Ga3AlN2P2 (P3m1)
functional: optB88-vdW
volume: 15.9 Å³ per atom

Ba2NiCu intermetallic (#38)
functional: MACE-MPA-0 (machine-learned potential)
remark: doubtful: it relaxed to a cell whose proportions differ from the given one's by over 8%
shear modulus (Hill average): 8.47 GPa
Young's modulus (Hill average): 20.42 GPa
Poisson's ratio (Hill average): 0.205
longitudinal speed of sound in a polycrystal: 2.163 km/s
transverse speed of sound in a polycrystal: 1.317 km/s
elastic Debye temperature: 134.0 K

magnesium vanadium iodide MgVI4 (#166), [11-20] axis strained uniaxially by +1.2%
functional: SCAN+rVV10
largest spin moment on one atom: 2.683 μB

MgIr3 intermetallic (#44), -0.75% equibiaxial strain in (001)
functional: GGA-PBEsol
volume: 14.1 Å³ per atom

AlP (P42/mnm)
functional: r²SCAN+D3(BJ)
energy of formation: -0.66 eV per atom
lab value: AlP (F-43m): formation enthalpy -0.8628 eV/atom (single crystal, 298 K)

silicon carbide (SiC) (#187)
functional: LDA
calculated band gap: 1.48 eV
lab value: SiC (6H): band gap 3.02 eV (at low temperature)

Ca4Bi6O13 (Amm2), at 15 GPa
functional: LDA
calculated smallest direct gap: 1.771 eV
lab value: Ca4Bi6O13 (Amm2) at ambient pressure: band gap 2.82 eV (powder, diffuse reflectance)

ordered Mg0.5Zn0.5Rh (#225)
functional: r²SCAN
density of states within about 0.2 eV of the Fermi level: 0.592 states/eV per atom
mean Fermi velocity: 6.007 10⁵ m/s
Drude plasma energy (mean over directions): 7.020 eV
resistivity times mean free path, ρλ (mean over directions): 7.536 10⁻¹⁶ Ω m²

cobalt(II) telluride (CoTe) (#194)
functional: PBEsol+DMFT
calculated band gap: 0.00 eV

CaSiAs2 (I-42d)
functional: LDA
lowest optical phonon at the zone centre (negative if imaginary): 60.84 cm⁻¹

antifluorite sodium sulfide
functional: GGA-PBEsol
shear modulus (Hill average): 18.35 GPa
Young's modulus (Hill average): 45.63 GPa
elastic constant C11: 55.40 GPa
elastic constant C12: 16.68 GPa
elastic constant C44: 17.71 GPa
lab value: C11 81.4 GPa (antifluorite), C12 33.4 GPa (antifluorite), C44 21.3 GPa (antifluorite)

potassium palladium oxide K2PdO2 (#36)
functional: BLYP
calculated smallest direct gap: 1.564 eV